Computed values

## LiRuZn2 (Fm-3m, No. 225)
MACE-MPA-0 (machine-learned potential) results
remark: without LO-TO splitting
highest-frequency Γ mode without LO–TO splitting: 340 cm-1

## cadmium(II) telluride
DFT (PBEsol) results
atomic volume: 34.3 Å^3/atom
measured: volume 34.01 Å³/atom (diffraction)

## ordered Hf0.25Zr0.25Ti0.5O2 (C222, No. 21), [010] axis strained uniaxially by +1.5%
DFT (PBE) results
remark: doubtful
m_h* (harmonic average over directions): 3.063 m0

## ordered Hf0.5Ti0.5O2 (P2_1/m, No. 11)
PBE0 results
theoretical energy gap: 5.93 eV
measured: Hf0.5Ti0.5O2 (orthorhombic, Pbcn): optical gap 3.42 eV (film, as deposited, indirect allowed transition, XPS Hf:Ti 0.48:0.52, optical absorption)

## ordered Mg0.5Zn0.5O (P4/mmm, No. 123), under biaxial strain of -3% in the (001) plane
DFT (PBEsol) results
atomic volume: 9.3 Å^3/atom

## FePdCo2 (I4/mmm), +2.4% biaxial strain in the (001) plane
r2SCAN meta-GGA results
out-of-plane strain ε_⊥ for the (001) orientation: -3.057 %

## CoAgZn2 (P4/mmm)
PET-MAD-S 1.6 (machine-learned potential) results
atomic volume: 13.4 Å^3/atom

## CuVOTe (P4/nmm, No. 129)
DFT (PBE) results
DOS within ~0.2 eV of E_F: 0.470 states/eV per atom
electron spin polarization in an energy window around E_F: 71.42 %
maximum local spin moment: 1.824 μB

## Mg3Bi (Pm-3m, No. 221)
r2SCAN meta-GGA results
DOS within ~0.2 eV of E_F: 0.348 states/eV per atom
Fermi velocity averaged over the Fermi surface: 10.85 10⁵ m/s

## gallium monophosphide (Fmm2, No. 42)
DFT (PBEsol) results
remark: doubtful: the gap is so narrow that the bands may be crossed or inverted
theoretical energy gap: 0.06 eV
measured: GaP (F-43m): band gap 2.24 eV (p-type)

## wurtzite copper monochloride (P6_3mc, No. 186), under biaxial strain of +3% in the (0001) plane
DFT (PBEsol) results
E_strained − E_unstrained: 7.152 meV atom⁻¹
mean in-plane stress σ_∥ (positive = tensile): 2.250 GPa

## Ga2AlAs2Sb (I-4m2, No. 119), (001) biaxial strain, ε_∥ = +1%, ε_⊥ = 0
DFT (PBEsol) results
E_strained − E_unstrained: 2.174 meV atom⁻¹
mean in-plane stress σ_∥ (positive = tensile): 1.392 GPa

## cubic perovskite cesium strontium trifluoride
WC results
remark: doubtful
m_h* (harmonic average over directions): 1.531 m0

## WTaAl10 (P312, No. 149)
SevenNet-l3i5 (machine-learned potential) results
incompressibility: 126 GPa

## perovskite potassium trifluoronickelate, under biaxial strain of -0.75% in the (001) plane
PBEsol+U results
remark: not the ground state
maximum local spin moment: 1.797 μB
E_strained − E_unstrained: 0.816 meV atom⁻¹
mean in-plane stress σ_∥ (positive = tensile): -1.384 GPa
measured: unstrained KNiF3 (perovskite, Pm-3m): ordered moment 1.9 μB (for Ni, neutron diffraction)

## MoReSe4, free-standing 2D crystal
DFT-LDA results
DOS within ~0.2 eV of E_F: 0.390 states/eV per atom